Simulation summary

| compound | symmetry | case | functional | calculated band gap [eV] | observed |
|---|---|---|---|---|---|
| cubic O₂Zn | - | (001) slab, slab thickness = 4.9 Å | TM | 2.1 | O2Zn (Pa-3): band gap 4.6 eV (nanostructure, optical absorption) |
| ordered Sc₀.₇₅In₀.₂₅N | No. 139 | (100) slab, slab thickness = 4.5 Å | LAK | 1.7 | - |
| CuGdO₂ | No. 166 | (112̄0) slab, slab thickness = 7.2 Å | hybrid DFT (HSE06) | 3.3 | - |
| HRhS₂ | No. 31 | freestanding sheet, thickness of 2 layers | HSE06+D3 | 1.6 | - |